First-principles data

[PBEsol] NiFe in P4/nmm, +2% biaxial strain in the (110) plane, other dimensions held: electronic density of states near the Fermi level (within about 0.2 eV) = 0.959 states/eV per atom, average Fermi velocity = 2.942 10⁵ m/s, spin polarization ratio near the Fermi energy = -53.87 %, maximum local spin moment = 2.608 Bohr magnetons [experimental value: unstrained NiFe (alloy, Fm-3m): ordered moment 2.6 μB (for Fe, neutron diffuse scattering)]
[PBEsol] Cu2NiSn in Pm, #6, +1% uniaxial strain along [100]: electronic density of states near the Fermi level (within about 0.2 eV) = 0.445 states/eV per atom, strain energy E_s = 0.412 meV/atom, stress along the uniaxial loading direction (positive for tension) = 1.091 GPa
[PBE] CN4Ti4V in R3m, #160, +1% uniaxial strain along [0001]: mean ε_trans = -0.242 %
[RPBE] Ge3Si2Sn in Imm2, #44, +2.4% biaxial strain in the (001) plane (remark: doubtful: the gap is so narrow that the bands may be crossed or inverted): calculated energy band gap = 0.12 eV
[PBEsol] NbAg in P4/nmm, +0.5% biaxial strain in the (001) plane: average volume per atom = 17.4 Å^3/atom
[RPBE] Ba2O6SnZr in P4/mmm, #123: electron effective mass = 0.38 mₑ
[PBE] BaFeNd2S5 in I4/mcm, #140: enthalpy of formation = -1.98 eV/atom
[LDA] ordered Si0.5Ge0.5 in R-3m, #166: lowest zone-center optical phonon frequency (negative if imaginary) = 81.74 cm-1
[r²SCAN] C6Ta5Zr in P-3m1, #164 (remark: doubtful: it includes the strain energy of another functional's geometry): enthalpy of formation = -0.80 eV/atom
[PBE] FeCoB2 in Pmc21: length of lattice vector a = 3.007 Å, b = 3.947 Å, c-axis lattice parameter = 5.291 Å, ρ_calc = 7.213 g/cm3, nearest-neighbor distance averaged over all atoms = 1.960 Å, minimum first-shell distance around Co = 2.091 Å
[PBE] CrMn22B3C3 in R3m: enthalpy of formation = -0.15 eV/atom
[HSE06@PBE] OS3Zn4 in Cm, #8, +1.2% biaxial strain in the (010) plane: calculated energy band gap = 1.74 eV
[PBEsol] Zr3N2O3 in Cmcm, +1% uniaxial strain along [001]: strain energy E_s = 1.053 meV/atom, stress along the uniaxial loading direction (positive for tension) = 2.466 GPa
[PBE] Sr2GaTaO6 in I4/m, +0.5% biaxial strain in the (001) plane: lowest zone-center optical phonon frequency (negative if imaginary) = -44.22 cm-1, ⟨ε_∞⟩ = 4.526, long-wavelength refractive index n_∞ averaged over polarisation directions = 2.127, n_e − n_o = 0.011
[revPBE] AgAuCu2 in P3m1, #156: electronic density of states near the Fermi level (within about 0.2 eV) = 0.301 states/eV per atom, average Fermi velocity = 11.12 10⁵ m/s
[PBEsol] BaSn5 in P6/mmm: lowest zone-center optical phonon frequency (negative if imaginary) = 34.65 cm-1
[PBEsol] Hf3P4 in I-43d: enthalpy of formation = -1.10 eV/atom
[PBE] InLaRh2Sb in I4mm, #107: electronic density of states near the Fermi level (within about 0.2 eV) = 0.774 states/eV per atom
[PBEsol] CaCo2O6Sn in R32, #155, at 6 GPa: ΔV/V_0 = -2.844 %
[PBEsol] Cu10Hg2S13Sb4 in I-42m, #121, +1% biaxial strain in the (001) plane: average volume per atom = 19.6 Å^3/atom
[PBE+D3(BJ)] CaO4Sn2Zn in P4mm, #99 (remark: doubtful): electron effective mass = 0.79 mₑ
[PBEsol] HfTaNbN3 in Imm2, at 8 GPa: length of lattice vector a = 3.082 Å, b = 4.367 Å, c-axis lattice parameter = 9.400 Å, ρ_calc = 12.98 g/cm3, nearest-neighbor distance averaged over all atoms = 2.168 Å, minimum first-shell distance around Hf = 2.156 Å
[GW (G₀W₀@PBEsol)] ordered In0.25Ga0.25Al0.5N in Pm, #6, +1.5% uniaxial strain along [100]: calculated lowest direct band-gap energy E_dir = 2.728 eV
[r²SCAN] CoCr3Li3O8 in C2/m, #12: magnetic moment = 0.13 μ_B/atom
[r²SCAN] NaFe4Sb12 in Im-3: length of lattice vector a = 9.185 Å, ρ_calc = 7.319 g/cm3, nearest-neighbor distance averaged over all atoms = 2.619 Å [experimental value: a = 9.176 Å (skutterudite)]
[LDA] wurtzite boron phosphide: elastic stiffness constant C33 = 482.1 GPa, elastic stiffness constant C44 = 137.8 GPa, Poisson's ratio (Voigt–Reuss–Hill average) = 0.138, empirically estimated Vickers hardness = 25.53 GPa, polycrystalline longitudinal sound velocity = 11.47 km s⁻¹, speed of sound (shear waves, polycrystal) = 7.434 km s⁻¹ [experimental value: BP (F-43m): Poisson's ratio 0.19, Vickers hardness 33 GPa (indentation)]
[LDA] TlInBi2 in P4/mmm: average volume per atom = 28.8 Å^3/atom
[PET-OMat-S (machine-learned potential)] disilicon carbide in Fd-3m, #227: average volume per atom = 11.3 Å^3/atom
[GFN1-xTB (tight binding)] titanium dioxide in Pnma, #62, +1% biaxial strain in the (010) plane (remark: doubtful: it relaxed to a cell whose proportions differ from the given one's by over 8%): strain energy E_s = 1.208 meV/atom, direction-averaged in-plane stress σ_ip (positive for tension) = 1.390 GPa
[PBEsol] CoFeMn in I4mm, #107 (remark: doubtful): length of lattice vector a = 2.424 Å, c-axis lattice parameter = 10.42 Å, ρ_calc = 9.212 g/cm3, nearest-neighbor distance averaged over all atoms = 2.423 Å, minimum first-shell distance around Co = 2.423 Å, longest Co bond length in the first coordination shell = 2.455 Å
[PBEsol] B12C2Ge in Cm, #8, -2.4% uniaxial strain along [001]: calculated lowest direct band-gap energy E_dir = 2.634 eV
[PET-OMAD-S (machine-learned potential)] Pb2Pt3STe in R3m, #160 (remark: doubtful: it relaxed to a cell whose proportions differ from the given one's by over 8%; without LO-TO splitting): highest Γ-point phonon frequency = 327 cm-1